Calculated properties

r2SCAN run on tetragonal CaHN [#107] finished: cell volume per atom = 11.7 Å³/atom
r2SCAN+D3(BJ) run on orthorhombic TeSe3O8 [#40], -1% axial strain in the [010] direction finished: cell volume per atom = 15.0 Å³/atom
r2SCAN run on orthorhombic HfRhNiCu [#47], (001) plane strained biaxially by +1.6% finished: cell volume per atom = 14.0 Å³/atom
PBEsol run on hexagonal ZnCo3Ge2 [#191] finished: cell volume per atom = 13.4 Å³/atom
rigid-ion Morse (force field) run on Si3GeO8 [Cc] finished: cell volume per atom = 12.2 Å³/atom
r2SCAN run on chalcopyrite MgSiP2 [I-42d], +2% uniaxial strain along [110] finished: cell volume per atom = 20.9 Å³/atom; vs experimental value: unstrained MgSiP2 (I-42d): volume 20.65 Å³/atom (diffraction)
AM05 run on cubic Na2LiMoF6 [#225] finished: cell volume per atom = 13.0 Å³/atom
r2SCAN+D3(BJ) run on Hf2SiPTe2 [P-4m2] finished: cell volume per atom = 22.0 Å³/atom
PET-OMat-S (machine-learned potential) run on trigonal TiMoSi3C5 [#156], (0001) plane strained biaxially by -1% finished: cell volume per atom = 11.4 Å³/atom
AM05 run on monoclinic Ag4SrPbO4 [#5] finished: cell volume per atom = 17.8 Å³/atom
HISS run on cubic Ti3GaN [#221] finished: cell volume per atom = 13.4 Å³/atom
r2SCAN+SOC run on tetragonal Hf2PdH2 [#139] finished: cell volume per atom = 12.5 Å³/atom